DFT results

lanthanum nickel platinum carbide (La2NiPtC) (space group P4/mmm) was studied in r2SCAN meta-GGA, where its mean atomic volume equals 20.4 Å³ per atom. Within r2SCAN+rVV10, strontium indium phosphide (Sr5In2P6) (space group Pbam) is found to have a mean atomic volume of 26.2 Å³ per atom. Ba2ErSbO6 (space group Fm-3m) was studied in r2SCAN meta-GGA, where its mean atomic volume equals 14.8 Å³ per atom. Measurements on it find a volume of 14.80 Å³/atom (diffraction). Within r2SCAN meta-GGA, FePd6Zn2 intermetallic (space group P42/mnm) is found to have a mean atomic volume of 14.3 Å³ per atom.